Calculated properties

Compound  Symmetry  System  Functional  Remark  Highest optical phonon frequency at Γ [cm⁻¹]  expt.
Cd6ZrO8  Fm-3m  -  PBEsol+U+D3(BJ)-ATM  without LO-TO splitting  577  -
wurtzite MgSe  -  -  DFT-r2SCAN  without LO-TO splitting  300  -
Ba2PdRh  R3m, #160  under uniaxial strain of +2.25% in the [1-100] direction  DFT-r2SCAN  without LO-TO splitting  204  -
CsCl-type BrCs  Pm-3m, #221  -  DFT-PBEsol  without LO-TO splitting  69  highest zone-centre phonon 76.39 cm⁻¹ (measured phonon dispersion)
In2Al2NAs3  P-4m2  -  DFT-HSE06  without LO-TO splitting  443  -
Br2Hf2HgI2  C2/m, #12  in the Ti2HgI2Br2 lattice  PET-OMAD-S (machine-learned potential)  without LO-TO splitting  192  -
GaNbO4  C2/m, #12  -1.5% biaxial strain parallel to (001)  DFT-r2SCAN  without LO-TO splitting  922  -
BeSn2Te4Zn  C2/m, #12  -  DFT-PBEsol  without LO-TO splitting  217  -
B3Cr  R-3m, #166  -  DFT-r2SCAN  without LO-TO splitting  1009  -
CuPtW  P4/nmm, #129  -1% biaxial strain parallel to (110)  DFT-r2SCAN  without LO-TO splitting  239  -
As2BaCoRh  I-4m2, #119  -  DFT-PBEsol  without LO-TO splitting  278  -
AgLu2Pd  P4/mmm, #123  uniaxial ε_[110] = +1.5%, ε_⊥ = 0  MACE-MPA-0 (machine-learned potential)  without LO-TO splitting  90  -
Cd3S4SeZn2  R3m, #160  -  DFT-HSE06  without LO-TO splitting  330  -
KO2Rh  R-3m, #166  -  DFT-PBEsol  without LO-TO splitting  512  -
Ga2CS  I-42d  -1.2% biaxial strain in the (100) plane  DFT-PBEsol  without LO-TO splitting  704  -
MnPbPd2  Fm-3m, #225  -  MACE-MPA-0 (machine-learned potential)  without LO-TO splitting  144  -